Q: What does HSE06 give for orthorhombic Co2Mo (space group Cmcm, orthorhombic)?
A: The electronic density of states near the Fermi level (within about 0.2 eV) is 0.592 states/eV per atom.

Q: What does PBEsol give for tetragonal ZnLa2Ca (space group P4/mmm, tetragonal) (+1.6% equibiaxial strain in (100))?
A: The volume per atom is 32.0 Å3/atom.

Task: estimate the PBEsol+D3 result for monoclinic BaAsH (space group P21/m, monoclinic).
Answer: lowest zone-centre optic mode frequency (negative when imaginary) 47.87 cm-1

Q: What does PET-OMAD-S (machine-learned potential) give for KTaO3 (space group Pm-3m)?
A: The isotropic average of the lattice thermal conductivity tensor at 300 K is 15.23 W/(m K) and the isotropic average of the lattice thermal conductivity tensor at 300 K in the absence of isotopic disorder is 15.31 W/(m K).
Measurements on it find a thermal conductivity of 13.1 W/(m K) (300 K).

Q: What does v2-sregTM give for YGe3 (space group Cmcm) (-1% uniaxial strain along [010])?
A: The electronic density of states near the Fermi level (within about 0.2 eV) is 0.314 states/eV per atom.

Q: What does PBEsol give for tetragonal Al2GaInP4 (space group I-4, tetragonal)?
A: The highest Γ-point phonon frequency of the simulation cell is 444.3 cm-1 and the excess enthalpy over a mechanical mixture of I-42d InAlP2 and I-42d GaAlP2 is 6.717 meV/atom.

Q: What does AM05 give for cubic AlBa2AsO6 (space group Fm-3m, cubic)?
A: The computed minimum direct band gap is 0.576 eV.

Q: What does evGW0@r2SCAN give for rhombohedral AlIn2ScN4 (space group R3m, rhombohedral) (-1% equibiaxial strain in (0001))?
A: The computed E_g is 2.77 eV.

Q: What does vdW-DF3-opt2 give for tetragonal InPtRhZr (space group I-4m2, tetragonal) (remark: doubtful: it includes the strain energy of another functional's geometry)?
A: The enthalpy of formation is -0.79 eV/atom.

Task: estimate the PBEsol result for tetragonal FeW5 (space group P4/mmm, tetragonal).
Answer: enthalpy of formation 0.09 eV/atom

Task: estimate the r2SCAN result for orthorhombic GaSc3N4 (space group Cmmm, orthorhombic).
Answer: calculated density 4.913 g/cc, average nearest-neighbour interatomic distance 2.198 Å, cell parameter a 6.233 Å, unit-cell parameter b 8.995 Å, unit-cell parameter c 3.142 Å and average of the 6 shortest interatomic distances from the Ga site 2.207 Å

Task: estimate the PBEsol result for RbMg4P2Sb (space group P4/mmm) (on the lattice of RbMg4P2As).
Answer: computed minimum direct band gap 0.878 eV